Compound & Symmetry & Case & Theory & Remark & Result & experimental value \\
\hline
monoclinic GeSiN$_{2}$O & P2$_{1}$ & neutral silicon vacancy defect, 30-atom simulation cell & LDA & - & total spin moment per cell 4 Bohr magnetons; maximum local spin moment 0.840 Bohr magnetons & - \\
rhombohedral Al$_{7}$P$_{2}$As$_{5}$ & R3m & neutral phosphorus vacancy defect (site 1 of 2), 56-atom simulation cell & LDA & doubtful: the moment doesn't fit the electron count, so bands are partly filled on this k-mesh & calculated largest energy gap near the Fermi level 0.312 eV; calculated energy gap between occupied and unoccupied states 0.000 eV & - \\
Sb4Se3SI4 & Pm & - & PBE+D3(BJ) & - & E$_{f}$ -0.50 eV/atom & - \\
PtPb & P63/mmc & - & LDA & - & D(E) averaged from about 0.2 eV below to about 0.2 eV above E$_{F}$ 0.525 states/eV per atom; average Fermi velocity 7.448 10⁵ m/s & - \\
Mg3ZnO4 & R-3m & (11-20) surface, 7.6 Å film & PBE & - & CBM depth below vacuum 3.36 eV & - \\
Mo2Cr & I4/mmm & (110) surface, 10.9 Å film & PBE & doubtful & specific surface energy 2.77 J m⁻² & - \\
L11 NiCu & R-3m & (11-20) surface, 6.3 Å film & PBE & - & specific surface energy 1.95 J m⁻² & - \\
cubic Sr$_{2}$HfSiO$_{6}$ & Fm$\bar{3}$m & (110)-oriented surface, thickness t = 10.9 Å & r2SCAN & - & average nearest-neighbor distance 1.967 Å; slab thickness d between the centres of the outermost atoms 10.67 Å; minimum nearest-neighbour distance 1.632 Å & - \\
tetragonal In$_{2}$AsSb & P$\bar{4}$m2 & tin replacing indium (next to 4 As), x_Sn = 6.25% & LDA & - & unit-cell parameter a 4.451 Å; c lattice constant 12.42 Å; average nearest-neighbor distance at the 4-coordinate dopant site 2.669 Å; per-atom volume change ΔV/V$_{0}$ 0.805 % & - \\
HfZrO4 & Cmmm & - & WC & - & calculated direct band gap 3.403 eV & - \\
trigonal CdZnSSe & P3m1 & (11$\bar{2}$0)-oriented surface, thickness t = 6.0 Å & HSE06@PBE & - & calculated direct band gap 2.995 eV & Cd0.5Zn0.5S0.5Se0.5 (wurtzite, P63mc): band gap 2.45 eV (film, 300 K, optical transmission) \\
tetragonal NaGaS$_{2}$ & I$\bar{4}$2d & - & HSE06@PBE & - & calculated largest energy gap near the Fermi level 3.620 eV; calculated energy gap between occupied and unoccupied states 3.620 eV & - \\